First-principles data

vdW-DF2 gives CaPtAs (110) (Pmc2_1) (11.7 Å thick layer) a calculated bandgap of 0.2 eV. As measured, bulk CaPtAs (I41md) has a band gap of 0 eV (a metal, no gap).

DD-r2SCANH predicts that Ca_Mg in rock-salt magnesium selenide (substitution level 1/27) has a calculated max. energy gap near E_F of 3.531 eV and a calculated energy gap between occupied and unoccupied states of 3.531 eV. Measurements on undoped MgSe (zinc blende, F-43m) find a band gap of 4.05 eV (300 K).

HSE06 gives neutral V_Ca in CaB2SnO6 (R-3) (40-site supercell) a calculated max. energy gap near E_F of 5.018 eV, a calculated energy gap between occupied and unoccupied states of 0.000 eV, a net spin magnetization integrated over the cell of 2 μ_B and a max. atomic spin moment m_s of 0.151 μ_B.

r2SCAN predicts that Y2RhZn6 (P-3m1) has a density of states within about 0.2 eV of the Fermi energy of 0.554 states/eV per atom.

HSE06 predicts that a neutral P vacancy (site 2 of 4) in Cu4BiP10 (R3m) (30-atom cell) has a density of states within about 0.4 eV of the Fermi energy of 0.181 states/eV per atom.

MGGAC gives CsCo2P2 (100) (I4/mmm) (5.5 Å thick layer) (remark: doubtful) a density of states within about 0.2 eV of the Fermi energy of 0.871 states/eV per atom.

optB88-vdW predicts that Sn_Li (site 1 of 3) in Li7TaO6 (R3) (substitution level 1/14) has a net spin magnetization integrated over the cell of 1 μ_B and a max. atomic spin moment m_s of 0.296 μ_B.

PET-OMat-S (machine-learned potential) predicts that neutral C_i in Mg2Rh2Si (P4/mbm) (relative to the pure elements, supercell of 40 atoms) has a formation enthalpy of 2.0 eV.

r2SCAN predicts that neutral Mo_W in WMo3N2 (P-4m2) (relative to the pure elements, supercell of 24 atoms) has a formation enthalpy of -0.4 eV.

HSE06 gives Ru2NiCuAl4 (100) (I4mm) (10.0 Å thick layer) a calculated bandgap of 0.0 eV.

r2SCAN predicts that Cu_Ir in Ti6IrBi (Pm-3) (substitution level 1/4) has a unit-cell edge length a of 5.137 Å, a mean distance between the dopant and its 12 nearest neighbours of 2.882 Å and a volumetric strain based on volume per atom of 0.200 %.

HSE03 predicts that Pd5Cu3 (Cmmm) has a density of states within about 0.4 eV of the Fermi energy of 0.558 states/eV per atom.